Simulation summary

wurtzite SiGe (P6₃mc) was studied in PET-OMat-S (machine-learned potential), where its minimum optical phonon frequency ω_min at the Γ point (imaginary modes negative) equals 71.69 cm^-1. Within PBE, BaMgSeTe (R3m) is found to have a formation enthalpy of -1.38 eV atom⁻¹. D022 VPt3 (I4/mmm) (-1% uniaxial strain along [110]) was studied in PBEsol, where its mean ε_trans equals 0.284 %. Within PET-OMat-S (machine-learned potential), hexagonal Ge₃Si₃N₈ (P6̄) (uniaxial strain ε = +3% along [0001]) is found to have a strain energy of 12.73 meV/atom and a σ (uniaxial, tension positive) of 11.50 GPa. In the lab, Ba2MgWO6 (Fm-3m) shows a highest zone-centre phonon of 807 cm⁻¹ (300 K, Raman spectroscopy). Within PBE, cubic double perovskite barium magnesium tungstate (remark: without LO-TO splitting) is found to have a maximum zone-center phonon frequency (no LO-TO splitting) of 780 cm^-1. Within PBE, tetragonal Ti₄Ru₅Ni (P4/mmm) (remark: doubtful: it includes the strain energy of another functional's geometry) is found to have a formation enthalpy of -0.49 eV atom⁻¹. Within HSE06@PBE, alpha-germanium nitride (+2% equibiaxial strain in (0001)) is found to have a theoretical E_gap of 3.19 eV. Within PBE, tetragonal Li₄SrSe₂Br₂ (P4/mmm) (uniaxial strain ε = -0.75% along [110]) is found to have an electron effective mass of 0.68 m₀. Within PBE, Al2PAs (R3m) is found to have a directionally averaged hole effective mass (harmonic mean) of 0.279 m₀, a Voigt–Reuss–Hill shear modulus of 43.31 GPa, an aggregate Young's modulus Y (VRH) of 108.9 GPa, an elastic stiffness c11 of 140.3 GPa and an elastic stiffness c12 of 46.05 GPa. Within PBE+D3(BJ), WMoS2Se2 (P3m1) (+1.5% biaxial strain in the (0001) plane) is found to have an average volume per atom of 18.9 A^3/atom. orthorhombic YbScSi₂ (Amm2) (+1.5% (100) biaxial strain, out-of-plane dimension fixed) was studied in PBE (remark: 4f levels left out), where its theoretical E_gap equals 0.00 eV. Within MACE-MPA-0+D3(BJ) (machine-learned potential), cubic In₄Sb₃P (P4̄3m) (uniaxial strain ε = -1.5% along [110]) is found to have an average volume per atom of 32.1 A^3/atom.